DFT results

| Formula | Space group | System | expt. | Functional | Bulk modulus B [GPa] |
|---|---|---|---|---|---|
| AgAlNa4Sn2 | C2/m, no. 12 | - | - | PET-OMAD-S (machine-learned potential) | 22 |
| Mn3NRh | Pm-3m, no. 221 | - | - | PET-OMat-S (machine-learned potential) | 147 |
| zincblende InSb | F-43m, no. 216 | - | bulk modulus 46.6 GPa (300 K, from measured elastic constants) | PBEsol | 43 |
| O3SiZn | Ibam, no. 72 | initial space group: Ibam | O3SiZn (high-pressure P21/c clinopyroxene): bulk modulus 68 GPa (high-pressure phase, K0 referred to zero pressure) | SevenNet-0 (machine-learned potential) | 121 |
| CNVW | P3m1, no. 156 | - | - | SevenNet-l3i5 (machine-learned potential) | 308 |
| Al3Ir | P-6m2, no. 187 | - | - | PBE | 113 |
| BiSbSeTe2 | Cm | - | - | PET-MAD-S 1.6+D3(BJ) (machine-learned potential) | 30 |
| As2CoMnV2 | R3m, no. 160 | - | - | MACE-MPA-0 (machine-learned potential) | 176 |
| NbSi4TiW2 | Pmm2, no. 25 | - | - | SevenNet-l3i5 (machine-learned potential) | 155 |
| Zn2STe | P3m1 | - | - | Stillinger-Weber (force field) | 95 |
| Li2Ca2PAs | Pmm2 | - | - | PET-MAD-S 1.6 (machine-learned potential) | 47 |
| BaSn2 | P-3m1, no. 164 | - | - | PBEsol | 37 |